First-principles data

WMo3S3Se5 (P3m1), -3.6% biaxial strain in the (0001) plane / HSEsol / theoretical energy band gap: 0.8 eV
Pb3HgSe4 (R3m), on the lattice of Cd3HgSe4 / LDA / theoretical energy band gap: 0.0 eV
hexagonal Mn₂CoNiGe₂ (P6̄m2), biaxially strained by -1.5% in the (0001) plane, cell otherwise fixed / rev-vdW-DF2 / theoretical energy band gap: 0.0 eV
cubic BiSb (Fm3̄m) / LDA / theoretical energy band gap: 0.0 eV
orthorhombic Hf₄ZrC₂N₃ (Imm2) / TPSS / theoretical energy band gap: 0.0 eV
orthorhombic BeCd₂HgS₄ (Pmm2) / HSE06@PBE / theoretical energy band gap: 1.9 eV
monoclinic Pb₃CdSe₄ (C2/m), -1.5% isotropic strain within the (100) plane / r2SCAN / theoretical energy band gap: 0.9 eV
cubic ZnPt (P2₁3) / PBE / theoretical energy band gap: 0.0 eV
orthorhombic Ta₂O₅ (Pmmn), -1.5% isotropic strain within the (010) plane / PBEsol / theoretical energy band gap: 2.1 eV [experimental value: Ta2O5 (phase not stated): band gap = 4.0 eV (n-type)]
monoclinic Nb₆CP₅ (P2/m) / TPSS / theoretical energy band gap: 0.0 eV
monoclinic Ag₃Cu₃Sn₂ (Pm), uniaxial strain ∥ [001]: +1.6% / r²SCAN+D3(BJ) / theoretical energy band gap: 0.0 eV
CsRbClI (P4mm) / optB88-vdW / theoretical energy band gap: 4.0 eV
karrooite (MgTi₂O₅), under an applied pressure of 9 GPa / PBEsol / theoretical energy band gap: 2.8 eV [experimental value: MgTi2O5 (Cmcm) at ambient pressure: band gap = 3.6 eV (298 K)]
tetragonal ZrTi₃O₈ (P4̄m2) / PBEsol / theoretical energy band gap: 2.1 eV
ThCr2Si2-type SrPd2Sb2 (I4/mmm), +1.5% biaxial strain in the (001) plane / rev-vdW-DF2 / theoretical energy band gap: 0.0 eV [experimental value: unstrained SrPd2Sb2 (I4/mmm): band gap = 0 eV (a metal, no gap)]
hexagonal WN (P6₃mc) / LDA (VWN) / theoretical energy band gap: 0.0 eV
ferroelectric LiNbO₃ / BLYP / theoretical energy band gap: 3.3 eV [experimental value: band gap = 4.0 eV (approximate)]
orthorhombic NaZnHBr₂ (Pmmm) / PBEsol / theoretical energy band gap: 1.5 eV
Ti3MoSi8 (C222), +0.5% biaxial strain in the (001) plane / PBEsol / theoretical energy band gap: 0.0 eV
orthorhombic AlAsS₄ (Cmmm) / PBE / theoretical energy band gap: 0.0 eV
trigonal B₂AlP₂Sb (P3m1) / HSE06@PBE / theoretical energy band gap: 1.2 eV
monoclinic H₄MnO₂Br₂ (C2/m), uniaxial strain ∥ [010]: +2% / r²SCAN+rVV10 (remark: not the ground state) / theoretical energy band gap: 3.0 eV
monoclinic La₅LuO₉ (Cm) / PBEsol / theoretical energy band gap: 3.8 eV
cubic CrS₂ (Fd3̄m), spin-paired calculation / PBE / theoretical energy band gap: 0.0 eV